DFT results

- Cd2MgO3SZn in Pm, monoclinic, -0.8% [010] uniaxial strain: r²SCAN theoretical smallest direct gap 0.872 eV
- B4TiV in Immm, orthorhombic: GGA-PBEsol density of states within about 0.2 eV of the Fermi level 0.297 states/eV per atom, shear modulus (Hill average) 265.8 GPa, Young's modulus (Hill average) 606.5 GPa, Drude plasma energy (mean over directions) 5.363 eV, resistivity times mean free path, ρλ (mean over directions) 9.887 10⁻¹⁶ Ω m², Poisson's ratio (Hill average) 0.141
- AsP3 in R3, rhombohedral: DFT-LDA volume 18.8 Å³/atom
- NNi6Zn2 in Fm-3m, cubic: r2SCAN+rVV10 density of states within about 0.2 eV of the Fermi level 0.638 states/eV per atom
- C6N6O3 in P63/m, hexagonal, under an applied pressure of 1 GPa: HSE06+D3(BJ) volume 12.4 Å³/atom
- Al2Ru in Fddd, orthorhombic, +1% (100) biaxial strain: r²SCAN longest distance from Al to its first shell of neighbours 2.748 Å, strain normal to the (100) plane -0.490 %
- MnIn2S2Se2 in P1, on the lattice of MnGa2S2Se2: vdW-DF-cx+U largest spin moment on one atom 4.503 μB
- PdSeTe in Pmn21, orthorhombic: DFT-LDA energy of formation -0.30 eV/atom
- CMo2NTi2 in Imm2, orthorhombic: HSE density of states within about 0.2 eV of the Fermi level 0.559 states/eV per atom
- Na2S3ScSeY in Pm, monoclinic: r²SCAN volume 22.1 Å³/atom
- Al2AsGaInSb3 in Cm, monoclinic: PET-OMAD-S (machine-learned potential) volume 28.6 Å³/atom
- AuCoCu in P3m1, trigonal, +1% (11-20) biaxial strain: r²SCAN strain normal to the (11-20) plane -0.889 %
- ClLiO2 in Cmcm, orthorhombic: HSE06+D3 volume 13.9 Å³/atom; vs expt.: ClLiO2 (P42/ncm): volume 14.35 Å³/atom (293 K, diffraction)
- L12 CrPd3 in Pm-3m, +4.5% shear strain between [110] and [001]: HSE (remark: not the ground state) theoretical band gap 0.00 eV
- Mo3ReSe8 in P-6m2, hexagonal: r2SCAN+D3(BJ) lowest optical phonon at the zone centre (negative if imaginary) 17.53 cm⁻¹
- Ba3P2Sb2SrZn2 in Pm, monoclinic: r²SCAN mean distance from the P site to its first shell of neighbours 2.269 Å